First-principles data

Compound	Symmetry	System	Theory	Result	experimental value
In$_{2}$AlP$_{3}$	P$\bar{3}$m1, #164	P$\bar{3}$m1 site ordering, fraction of unlike pairs = 33%	DFT-PBE	unit-cell edge length a 3.808 Å; unit-cell parameter c 9.343 Å; ρ 4.947 g/cc; average nearest-neighbour interatomic distance 2.656 Å	-
ordered Sn$_{0.25}$Ge$_{0.25}$Si$_{0.5}$O$_{2}$	P3, #143	+2.4% equibiaxial strain in (0001)	DFT (r2SCAN)	unit-cell edge length a 5.317 Å; unit-cell parameter c 9.084 Å; ρ 2.804 g/cc; average nearest-neighbour interatomic distance 1.649 Å; minimum first-shell distance around Ge 1.719 Å; longest Ge–X distance (X = first-shell neighbor) 1.735 Å	-
ZrTi$_{2}$V$_{2}$N$_{5}$	Immm, #71	+1% equibiaxial strain in (001)	DFT-PBE	unit-cell edge length a 3.061 Å; b 4.348 Å; unit-cell parameter c 14.95 Å; ρ 5.989 g/cc; average nearest-neighbour interatomic distance 2.102 Å; minimum first-shell distance around Ti 2.079 Å	-
Ni$_{2}$Cu$_{2}$N	P4/mmm, #123	+1.6% [110] uniaxial strain	DFT-PBEsol	unit-cell edge length a 3.784 Å; unit-cell parameter c 3.633 Å; ρ 8.255 g/cc; average nearest-neighbour interatomic distance 2.008 Å; minimum first-shell distance around Ni 1.816 Å; longest Ni–X distance (X = first-shell neighbor) 2.709 Å	-
cubic SrSnO3	Pm-3m	+2% uniaxial strain along [111]	DFT-PBE	unit-cell edge length a 4.126 Å; ρ 6.016 g/cc; average nearest-neighbour interatomic distance 2.229 Å; minimum first-shell distance around Sr 2.893 Å; longest Sr–X distance (X = first-shell neighbor) 2.942 Å; mean lateral strain ε$_{lat}$ -0.512 %	unstrained SrSnO3 (perovskite, Pnma): density 6.434 g/cm³ (from unit-cell volume)
GaAl$_{6}$P$_{7}$	Cm, #8	-1% equibiaxial strain in (010)	DFT (r2SCAN)	unit-cell edge length a 16.70 Å; b 3.897 Å; unit-cell parameter c 9.385 Å; ρ 2.629 g/cc; average nearest-neighbour interatomic distance 2.354 Å; minimum first-shell distance around Ga 2.353 Å	-
WTi2VS8	Cmm2	+1.2% biaxial strain in the (001) plane	DFT (r2SCAN)	unit-cell edge length a 8.293 Å; b 8.373 Å; unit-cell parameter c 6.595 Å; ρ 4.257 g/cc; average nearest-neighbour interatomic distance 2.337 Å; minimum first-shell distance around Ti 2.352 Å	-
Zn$_{3}$Cr$_{4}$O$_{6}$F$_{6}$	I$\bar{4}$3m, #217	-	PBE+U	unit-cell edge length a 8.211 Å	-
cubic strontium hafnate	-	at a pressure of 6 GPa	DFT-PBE	unit-cell edge length a 4.092 Å; ρ 7.614 g/cc; average nearest-neighbour interatomic distance 2.215 Å; minimum first-shell distance around Hf 2.046 Å; longest Hf–X distance (X = first-shell neighbor) 2.046 Å; volume change -3.356 %	SrHfO3 (E2_1 (perovskite type), Pm-3m) at ambient pressure: a = 4.08 Å (listed as cubic, diffraction); SrHfO3 (orthorhombic perovskite, Pnma) at ambient pressure: density 7.6 g/cm³
4H-SiC	P63mc	+3% uniaxial strain along [0001]	DFT-PBE	unit-cell edge length a 3.087 Å; unit-cell parameter c 10.43 Å; ρ 3.092 g/cc; average nearest-neighbour interatomic distance 1.901 Å; minimum first-shell distance around C 1.900 Å; longest C–X distance (X = first-shell neighbor) 1.950 Å	unstrained SiC (4-layer polytype, P63mc): density 3.19 g/cm³ (ceramic, sintered, mixed 4H/6H, powder with 0.22 wt% O); unstrained SiC (4H, P63mc): a = 3.08 Å (may contain about 1 at% Al, X-ray diffraction)
ordered In$_{0.75}$Al$_{0.25}$As	R3m, #160	-2.4% equibiaxial strain in (0001)	DFT-PBEsol	unit-cell edge length a 4.132 Å; unit-cell parameter c 42.11 Å; ρ 5.369 g/cc; average nearest-neighbour interatomic distance 2.539 Å; minimum first-shell distance around In 2.581 Å; longest In–X distance (X = first-shell neighbor) 2.638 Å	-
glaserite-type K$_{3}$LuV$_{2}$O$_{8}$	-	-	PBE+U	unit-cell edge length a 5.944 Å; unit-cell parameter c 7.647 Å	a = 5.855, c = 7.578 Å (293 K, diffraction)
CsLaAl$_{2}$Ge$_{2}$	Pmm2, #25	+2.4% equibiaxial strain in (001)	DFT-PBE	unit-cell edge length a 4.458 Å; b 5.141 Å; unit-cell parameter c 7.579 Å; ρ 4.503 g/cc; average nearest-neighbour interatomic distance 2.836 Å; minimum first-shell distance around Al 2.440 Å	-
Si$_{4}$GeC$_{3}$	Cm, #8	-1.5% [010] uniaxial strain	DFT-PBE	unit-cell edge length a 12.42 Å; b 3.170 Å; unit-cell parameter c 5.822 Å; ρ 3.612 g/cc; average nearest-neighbour interatomic distance 1.960 Å; minimum first-shell distance around Si 1.901 Å	-
Mg5ZnO6	C2/m	+1% biaxial strain in the (001) plane	DFT-PBE	unit-cell edge length a 10.09 Å; b 3.046 Å; unit-cell parameter c 8.479 Å; ρ 3.988 g/cc; average nearest-neighbour interatomic distance 2.114 Å; minimum first-shell distance around O 2.100 Å	-
Ga2AlN3	P3m1	-0.5% biaxial strain in the (0001) plane	DFT-PBEsol	unit-cell edge length a 3.143 Å; unit-cell parameter c 15.41 Å; ρ 5.254 g/cc; average nearest-neighbour interatomic distance 1.916 Å; minimum first-shell distance around Al 1.895 Å; longest Al–X distance (X = first-shell neighbor) 1.908 Å	-
Cs$_{2}$MnSnTe$_{4}$	Fddd, #70	-	DFT-PBE	unit-cell edge length a 6.809 Å; b 15.84 Å; unit-cell parameter c 26.20 Å; ρ 4.465 g/cc; average nearest-neighbour interatomic distance 3.079 Å; minimum first-shell distance around Cs 3.992 Å	a = 6.819, b = 15.063, c = 25.967 Å (diffraction, on the paper's own axes)
IrCoSi$_{2}$	P2$_{1}$, #4	-1.2% [001] uniaxial strain	DFT-PBEsol	unit-cell edge length a 4.585 Å; b 4.613 Å; unit-cell parameter c 4.524 Å; ρ 10.67 g/cc; average nearest-neighbour interatomic distance 2.351 Å; minimum first-shell distance around Ir 2.399 Å	-
SrCd$_{2}$As$_{2}$	P$\bar{3}$m1, #164	-1.2% equibiaxial strain in (0001)	DFT-PBEsol	unit-cell edge length a 4.388 Å; unit-cell parameter c 7.399 Å; ρ 6.221 g/cc; average nearest-neighbour interatomic distance 2.776 Å; minimum first-shell distance around As 2.687 Å; longest As–X distance (X = first-shell neighbor) 3.131 Å	unstrained SrCd2As2 (P-3m1): a = 4.46, c = 7.42 Å
Hf2ZrS3Se3	-	sheet, +2% uniaxial strain along a shortest lattice vector	DFT-PBEsol	unit-cell edge length a 3.737 Å; b 18.93 Å; average nearest-neighbour interatomic distance 2.566 Å; height difference Δz between the highest and lowest atoms 3.168 Å; minimum first-shell distance around Hf 2.506 Å; longest Hf–X distance (X = first-shell neighbor) 2.663 Å	-
GaAlNAs	P3m1, #156	-	DFT-PBE	unit-cell edge length a 3.609 Å; unit-cell parameter c 18.01 Å; ρ 4.553 g/cc; average nearest-neighbour interatomic distance 2.102 Å; minimum first-shell distance around As 2.354 Å; longest As–X distance (X = first-shell neighbor) 2.517 Å	-
ordered In$_{0.5}$Ga$_{0.5}$S$_{0.5}$Se$_{0.5}$	R3m, #160	-0.8% equibiaxial strain in (0001)	PBE+D3(BJ)	unit-cell edge length a 3.789 Å; unit-cell parameter c 24.12 Å; ρ 4.910 g/cc; average nearest-neighbour interatomic distance 2.499 Å; minimum first-shell distance around S 2.517 Å; longest S–X distance (X = first-shell neighbor) 2.517 Å	-
Eu3Ga2P4	C2/c	-	PBE+U	unit-cell edge length a 13.11 Å; b 10.19 Å; unit-cell parameter c 6.637 Å; conventional-cell β 90.20 °	a = 13.024, b = 10.117, c = 6.558 Å (90 K, X-ray diffraction, on the paper's own axes)
HfTiO4	P2/c	-	DFT-PBE	unit-cell edge length a 4.772 Å; b 5.617 Å; unit-cell parameter c 5.080 Å; ρ 7.087 g/cc; average nearest-neighbour interatomic distance 1.944 Å; conventional-cell β 92.28 °	HfTiO4 (Pbcn): density 7.21 g/cm³
TiRuPt2Si8	P2/m	at 4 GPa	DFT (r2SCAN)	unit-cell edge length a 6.482 Å; b 3.817 Å; unit-cell parameter c 7.739 Å; ρ 6.891 g/cc; average nearest-neighbour interatomic distance 2.473 Å; ⟨d⟩ from the Pt site to its 8 NNs 2.488 Å	-
Hf3P2S3	P-62m	-1.5% biaxial strain in the (0001) plane	DFT-PBE	unit-cell edge length a 6.999 Å; unit-cell parameter c 3.595 Å; ρ 7.550 g/cc; average nearest-neighbour interatomic distance 2.542 Å; minimum first-shell distance around Hf 2.459 Å; longest Hf–X distance (X = first-shell neighbor) 2.789 Å	-
magnesium plumbide (Mg$_{2}$Pb)	Fm$\bar{3}$m, #225	at a pressure of 2 GPa	DFT (r2SCAN)	unit-cell edge length a 6.725 Å; ρ 5.586 g/cc; average nearest-neighbour interatomic distance 2.912 Å; minimum first-shell distance around Mg 2.912 Å; longest Mg–X distance (X = first-shell neighbor) 2.912 Å; volume change -4.226 %	Mg2Pb (Fm-3m) at ambient pressure: a = 6.836 Å (300 K); Mg2Pb (antifluorite, Fm-3m) at ambient pressure: density 5.1 g/cm³
ordered SnSSe$_{0.5}$Te$_{0.5}$	P3m1, #156	+1% equibiaxial strain in (0001)	PBE+D3(BJ)	unit-cell edge length a 3.828 Å; unit-cell parameter c 12.04 Å; ρ 5.521 g/cc; average nearest-neighbour interatomic distance 2.714 Å; minimum first-shell distance around S 2.630 Å; longest S–X distance (X = first-shell neighbor) 2.640 Å	-
AlTaSi$_{2}$	R3m, #160	at a pressure of 8 GPa	DFT-PBE	unit-cell edge length a 3.612 Å; unit-cell parameter c 17.23 Å; ρ 6.758 g/cc; average nearest-neighbour interatomic distance 2.486 Å; ⟨d⟩ from the Al site to its 6 NNs 2.520 Å	-
InS	C2/m	+1% biaxial strain in the (010) plane	PBE+D3(BJ)	unit-cell edge length a 11.79 Å; b 3.943 Å; unit-cell parameter c 4.286 Å; ρ 5.244 g/cc; average nearest-neighbour interatomic distance 2.565 Å; minimum first-shell distance around In 2.565 Å	unstrained InS (orthorhombic, Pnnm): density 5.2 g/cm³ (298 K)
TiPtS4	P2/m	at 6 GPa	DFT-PBEsol	unit-cell edge length a 5.099 Å; b 3.426 Å; unit-cell parameter c 5.630 Å; ρ 6.273 g/cc; average nearest-neighbour interatomic distance 2.384 Å; ⟨d⟩ from the Ti site to its 6 NNs 2.398 Å	-
indium bismuthide (InBi)	P4/nmm, #129	-	PBE+D3(BJ)	unit-cell edge length a 4.912 Å; unit-cell parameter c 4.889 Å; ρ 9.117 g/cc; average nearest-neighbour interatomic distance 3.135 Å	a = 5.01 Å (tetragonal P4/nmm, powder XRD refinement)